DFT results

formula & symmetry & system & method & remark & result & expt. \\
\hline
Hf3Ta4C7 & Cm, monoclinic & N substitutional on C (site 6 of 7), site fraction 1/21 & DFT-HSE06 & - & DOS within ~0.4 eV of E_F 0.220 states/eV per atom & - \\
Ti3TaNb & - & (110) slab, ~10 Å thick, indexed on the ordered crystal's axes & DFT-HSE06 & - & computed E_gap 0.00 eV & - \\
Li5ReO6 & C2/m, monoclinic & - & DFT-r2SCAN & - & a-axis lattice constant 5.030 angstrom; b-axis length 8.676 angstrom; lattice parameter c 4.997 angstrom & a = 5.065, b = 8.731, c = 5.028 Å (298 K, neutron powder diffraction, on the paper's own axes) \\
LiCaBi(100) surface & Pnma, orthorhombic & d_slab = 15.4 Å & HSE12s & - & E_vac − E_VBM 3.68 eV & - \\
Mg2Cd2STe3 & C2, monoclinic & - & GW (G₀W₀@r2SCAN) & - & computed max. energy gap near E_F 2.455 eV; computed electronic gap between occupied and empty levels 2.455 eV & - \\
Sc2Fe3Al & P63/mmc & (10-10) surface, 4.3 Å film & PBEsol+SOC & - & WF 3.30 eV & - \\
Ga2TeS & P63mc, hexagonal & 2D sheet, number of layers: 2 & GW (G₀W₀@r2SCAN) & - & computed lowest direct band-gap energy E_dir 1.768 eV & - \\
La2Ni(110) surface & C2/m, monoclinic & d_slab = 14.0 Å & HISS & - & computed E_gap 0.00 eV & - \\
Pt2SnSi2 & P63/mmc, hexagonal & - & BEEF-vdW & - & DOS within ~0.4 eV of E_F 0.326 states/eV per atom & - \\
L10 CoPt & P4/mmm, tetragonal & - & PBEsol+SOC & doubtful: it includes the strain energy of another functional's geometry & enthalpy of mixing ΔH_mix with respect to pure Fm-3m cobalt and Fm-3m platinum -69.32 meV per atom & - \\
Sr3Bi2 & R-3, rhombohedral & Te substitutional on Bi, dopant: Te, 16.7% & DFT-PBEsol & - & computed electronic gap between occupied and empty levels 0.000 eV & - \\
LiTlCl4 & C2/m & sheet, 2 layers & HSE06+D3 & - & electron band mass 0.53 mₑ & - \\
MgZn2Te3(110) surface & C2221, orthorhombic & d_slab = 17.7 Å & AM05 & - & computed E_gap 1.86 eV & - \\
AgBF5 & P4/n, tetragonal & O substitutional on F (2-fold site), dopant: O, 2.5% & DFT (LDA) & - & DOS within ~0.4 eV of E_F 0.202 states/eV per atom & - \\
IrCu(010) surface & C2/m, monoclinic & d_slab = 8.0 Å & vdW-DF & - & WF 4.56 eV & - \\
CaIrO3(0001) surface & R-3, rhombohedral & d_slab = 4.8 Å & optB88-vdW & - & magnetic moment 0.19 μB/atom & - \\
chalcopyrite CdGeP2 & I-42d & Rh substituting for Cd, 1 in 8 & DFT-r2SCAN & - & a-axis lattice constant 5.734 angstrom; lattice parameter c 10.71 angstrom; mean distance between the dopant and its 4 nearest neighbours 2.298 angstrom; change in cell volume per atom -2.056 % & - \\
PbGeSe2 & Cm & - & rVV10 & - & mass density 6.303 g/cm³; average nearest-neighbor distance ⟨d_NN⟩ 2.745 angstrom; average distance from Ge to its 3 nearest neighbors 2.659 angstrom; average distance from Pb to its 3 nearest neighbors 2.831 angstrom & - \\
PdNi3GeSi3 & Pm & neutral Pd vacancy, 32-atom cell & r2SCAN+SOC & - & DOS within ~0.4 eV of E_F 0.295 states/eV per atom & - \\
BaGaAl & P4/nmm, tetragonal & - & DFT-PBEsol & - & lowest zone-center optical phonon frequency (negative if imaginary) 69.76 cm-1 & - \\
Sc5ZrAu4(101) surface & P4/mmm, tetragonal & d_slab = 9.8 Å & r2SCAN+D3(BJ) & - & DOS within ~0.2 eV of E_F 1.022 states/eV per atom & - \\
Ge2Te2S & Cmc21, orthorhombic & - & DFT (LDA) & doubtful: it includes the strain energy of another functional's geometry & formation enthalpy -0.13 eV/atom & - \\
Ba2Fe2OS2F2 & I4/mmm, tetragonal & neutral vacancy on the O sublattice, 36 atoms per supercell & HISS & - & net spin magnetic moment per cell 32 Bohr magnetons; largest single-site spin moment (m_max) 3.602 Bohr magnetons & - \\
BaBiS2F(100) surface & P4/nmm, tetragonal & d_slab = 8.4 Å & DFT-HSE06 & - & computed E_gap 1.73 eV & - \\